Crystal  Space group  System  expt.  Method  Remark  Result
NaBa3O  P63/mmc  -  -  r2SCAN  -  density 3.58 g/cm³; energy above competing phases 92 meV/atom; cohesive energy 3.06 eV/atom; states at Fermi level 0.89 per eV per atom
Ga3AsTe3  Cm  -  -  r2SCAN+rVV10  -  magnetic moment 0.00 μB/atom
Nb3Si2  P4/mbm  -  -  r2SCAN, quasi-harmonic to first order  -  mean linear thermal expansion at 300 K by r2SCAN 6.5 10⁻⁶/K; mean linear thermal expansion from 300 to 1000 K by r2SCAN 7.1 10⁻⁶/K; mean Grüneisen parameter at 300 K by r2SCAN 1.67; thermal pressure coefficient at 300 K by r2SCAN 3.86 MPa/K
marcasite-type RuSb2  -  -  -  r2SCAN  -  magnetic moment 0.00 μB/atom
Y4CdS2  Cmcm  -  -  r2SCAN+rVV10  -  shear modulus 36 GPa; Young's modulus 94 GPa
Nb9Mn2Ge8  Pnma  -  volume = 16.22 Å³/atom (diffraction)  r2SCAN  -  volume 16.4 Å³/atom
ordered Ge0.1875Si0.8125  P1  (021) face  -  r2SCAN  may be polar  surface energy 1.57 J/m2
BaSi2O5  Pnma  (100) face  -  r2SCAN+rVV10  -  semilocal ionisation energy 5.23 eV; semilocal electron affinity -0.21 eV
Mn4FeGe  Cm  -  -  r2SCAN  -  density 7.19 g/cm³; energy above competing phases 39 meV/atom; cohesive energy 3.65 eV/atom; states at Fermi level 0.42 per eV per atom
stenonite (Sr2Al(CO3)F5)  -  -  volume = 12.85 Å³/atom (diffraction)  HSE06  -  volume 13.1 Å³/atom
InGaS3  P61  -  -  HSE06  -  formation energy -0.75 eV/atom
tetragonal double perovskite Ba2YTaO6  -  -  Ba2YTaO6 (Fm-3m): band gap = 4.6 eV (powder, diffuse reflectance)  HSE06  -  calculated least direct gap 5.08 eV
orthorhombic Pt3Si  -  -  Pt3Si (phase not stated): formation enthalpy = -210.9 kJ/mol  PBEsol  -  formation energy -0.54 eV/atom
Tl16Hg7MoTe16  Cm  -  -  r2SCAN+rVV10  -  shear modulus 6 GPa; Young's modulus 16 GPa
YAl3N4  Cm  Cr on Al's site  -  the study of a defect (r2SCAN, against HSE06's band edges)  -  defect's formation energy in mid-gap, under the growth that favours it 0.68 eV
BaSrAuSi3  Fmmm  (010) surface  -  r2SCAN  -  work function 1.92 eV